Calculated properties

trigonal SnSi3Ge4 [P3m1]; DFT (PBEsol); cell parameter a: 4.019 angstrom; unit cell dimension c: 13.22 angstrom; mass density: 4.430 g/cm³; average nearest-neighbor distance: 2.434 angstrom
trigonal CdMgSe2 [P3m1]; DFT (LDA) (remark: doubtful); average ε∞: 6.044; long-wavelength index of refraction (isotropic average): 2.458
orthorhombic AlInAsP [Pmm2]; DFT (PBE); longest As–neighbour distance in the first coordination sphere: 2.634 angstrom
rock-salt MgSe [Fm-3m]; PET-MAD-S 1.6 (machine-learned potential); volume: 20.5 Å^3/atom
15R-SiC [R3m], +0.75% biaxial strain in the (0001) plane; BLYP; CBM effective mass: 0.37 m₀ [experiment: unstrained SiC (15R, R3m): electron mass 1 m_e]
orthorhombic HPbOCl [Pnma], sheared by +6.75% between the [001] and [010] axes; GLLB-SC (remark: doubtful); harmonic mean of the directional hole effective masses: 1.609 m₀
Fe2PtNi [Cmmm], -1% biaxial strain in the (010) plane; DFT (PBEsol); volume: 12.2 Å^3/atom
orthorhombic AlGaPSb [Pmm2]; DFT (r2SCAN); CBM effective mass: 0.16 m₀
tetragonal TiZrBa2O6 [P4/mmm], biaxially strained by -1.5% in the (110) plane; PBE0; theoretical E_gap: 4.35 eV [experiment: unstrained TiZrBa2O6 (alloy, Pm-3m): band gap 3.3 eV (diffuse reflectance)]
SnSSe, sheet, both in-plane lattice constants changed by +3%; DFT (PBEsol) (remark: without LO-TO splitting); highest-frequency Γ mode without LO–TO splitting: 306 cm⁻¹
trigonal Ge2BiGaTe5 [P3m1], under uniaxial strain of +1% in the [1-100] direction; r2SCAN+rVV10 (remark: doubtful: the cells may differ in a second way, such as a distortion that only some of them made, so their differences needn't come from the stated change); average nearest-neighbor distance: 2.839 angstrom; distance from gallium to the closest atom in its first coordination shell: 2.720 angstrom; longest Ga–neighbour distance in the first coordination sphere: 3.533 angstrom; mean transverse normal strain: -0.140 %
ScAlN2 [Cm], -1.5% biaxial strain in the (010) plane, other dimensions held; DFT (PBE); harmonic mean of the directional hole effective masses: 2.889 m₀; elastic strain energy: 6.603 meV per atom; average in-plane stress (σxx + σyy)/2 (tensile > 0): -5.590 GPa
hexagonal delafossite CuScO2, +2.4% biaxial strain in (10-10), no Poisson relaxation; PET-OMat-S+D3(BJ) (machine-learned potential); elastic strain energy: 17.22 meV per atom; average in-plane stress (σxx + σyy)/2 (tensile > 0): 8.539 GPa
Mn2CO [P-6m2]; SevenNet-0 (machine-learned potential); lowest zone-center optical phonon frequency (negative if imaginary): -44.59 cm⁻¹
monoclinic K2As4S7 [C2/c]; DFT (r2SCAN); volume: 25.8 Å^3/atom
spinel Cr2HgS4; hybrid DFT (HSE06); net spin moment: 0.86 μB/atom [experiment: saturation moment per atom 0.764 μB (spinel)]
orthorhombic NiFe3B2 [Fmm2], under uniaxial strain of -3% in the [001] direction; DFT (PBEsol); cell parameter a: 4.218 angstrom; lattice parameter b: 7.083 angstrom; unit cell dimension c: 6.880 angstrom; mass density: 8.008 g/cm³; average nearest-neighbor distance: 2.116 angstrom; distance from iron to the closest atom in its first coordination shell: 2.106 angstrom
tetragonal Ti2SrPbO6 [I-42m]; DFT (r2SCAN) (remark: doubtful); CBM effective mass: 0.67 m₀
monoclinic Pd2CoRuSi8 [P2/m]; DFT (PBE); electronic DOS in a window of about ±0.4 eV centered on the Fermi energy: 0.263 states/eV per atom
zinc-blende GaAs [F-43m]; GFN1-xTB (tight binding); B0: 56 GPa [experiment: bulk modulus 75.5 GPa]
Ge2Si [I-4m2]; rev-vdW-DF2; volume: 22.7 Å^3/atom
monoclinic MoWS2Se2 [Pm], biaxially strained by +3% in the (001) plane; GFN1-xTB (tight binding) (remark: doubtful: it relaxed to a cell whose proportions differ from the given one's by over 8%); volume: 18.9 Å^3/atom
BC8 Si, +3% biaxial strain in (001), no Poisson relaxation; SCC-DFTB (tight binding) (remark: without LO-TO splitting); highest-frequency Γ mode without LO–TO splitting: 443 cm⁻¹ [experiment: unstrained Si (Fd-3m): highest zone-centre phonon 520 cm⁻¹ (Raman scattering)]
Cd2SeS [P-4m2], -0.75% biaxial strain in the (001) plane; Stillinger-Weber (force field); volume: 26.0 Å^3/atom